When KH2PO3Te [Cm] (under uniaxial strain of +1.2% in the [010] direction) is calculated with DFT (PBEsol), the atomic volume is 16.3 Å3/atom.

When MnPtAs [F-43m] is calculated with PET-OMat-S (machine-learned potential), the formation energy is -0.29 eV per atom.

When Ga2SbAs [P3m1] (biaxial ε_∥ = +1%, (0001) plane) is calculated with DFT (PBE), the relative change in the (0001) interplanar spacing is -0.421 %.

When Fe3Ni5 [Pmm2] (biaxial ε_∥ = +0.5%, (001) plane) is calculated with DFT (PBE), the total magnetic moment per atom is 1.37 μB/atom.

We ran r2SCAN meta-GGA on KHgCl3 [Pm-3m] (at 1 GPa) and found that its atomic volume is 28.6 Å3/atom.

We ran PBE+D3(BJ) on ZrMoS4 [P-6m2] (+0.8% uniaxial strain along [0001]) and found that its mean lateral strain ε_lat is -0.030 %.

We ran DFT (PBEsol) on a sheet of Sb2Se2Te and found that its calculated E_g^dir is 0.942 eV.

When TlInV2O6 [R-3] (R-3 order with 0% unlike pairs) is calculated with optB86b-vdW (remark: doubtful: it includes the strain energy of another functional's geometry), the formation energy is -1.66 eV per atom.

When Hf2SnSiO8 [Cmm2] (-0.75% biaxial strain in the (010) plane) is calculated with DFT (PBE), the reciprocal of the direction-averaged inverse hole effective mass is 2.031 m_e, the strain energy E_s is 2.309 meV atom⁻¹ and the direction-averaged in-plane stress σ_ip (positive for tension) is -4.030 GPa.

When CrSBr [Pmmn] (uniaxial ε_[001] = +1.6%, ε_⊥ = 0) is calculated with LDA (VWN), the largest single-site spin moment (m_max) is 2.779 Bohr magnetons. As measured, CrSBr (Pmmn) has an ordered moment of 3.09 μB (for Cr, at 1.8 K, by neutron diffraction, on a powder).

We ran PBE+D3(BJ) on HfGe2TiO8 [Pmm2] and found that its electron effective mass m* is 0.39 m_e.

We ran PET-MAD-S 1.6+D3(BJ) (machine-learned potential) on Al3As2Sb [Imm2] (remark: without LO-TO splitting) and found that its ω_max(Γ) is 355 cm⁻¹.